Computed values

Compound; Space group; Case; Functional; Result; expt.
27R-SiC; R3m; -; MACE-MPA-0 (machine-learned potential); average volume per atom 11 A^3/atom; volume 10.34 Å³/atom (27-layer polytype, diffraction)
Cs2CdH4; I4/mmm; -; DFT-PBEsol; average volume per atom 19 A^3/atom; -
yttrium oxyselenide; I4/mmm; -; DFT-HSE06; calculated band-gap energy 3.0 eV; -
Lu2Pd2Si; Immm; -; DFT-PBEsol; "polycrystalline shear wave velocity 1.926 km s⁻¹; Debye temperature ΘD from the average sound velocity 243.0 K"; -
InRhPdZn; F-43m; -; DFT-PBEsol; bulk modulus B0 169 GPa; -
HfTeH2; R3m; -; HISS; bulk modulus B0 100 GPa; -
ZrSSe; P21/m; -; DD-r²SCANH; calculated minimum direct energy gap 1.690 eV; -
SrCoO6I; P312; -; BLYP; ΔHf -1.1 eV/atom; -
BaIrNiAg; R3m; -; DFT-r2SCAN; "phonon-limited basal-plane resistivity at 300 K 16.75 μΩ-cm; c-axis ρe-ph at 300 K 32.17 μΩ-cm; EPC constant λ 0.145; 300 K electron mean free path 20.26 nm"; -
Sr2PbO4-type dicadmium stannate; -; -; MACE-MPA-0 (machine-learned potential); lowest Γ-point phonon frequency excluding acoustic modes (imaginary reported as negative) 69.14 cm-1; -
MnNiO2; Cmmm; at 12 gigapascals; rigid-ion Morse (force field); lowest Γ-point phonon frequency excluding acoustic modes (imaginary reported as negative) 162.3 cm-1; -
MgHfF6; Fm-3m; -; DFT-r2SCAN; average volume per atom 15 A^3/atom; -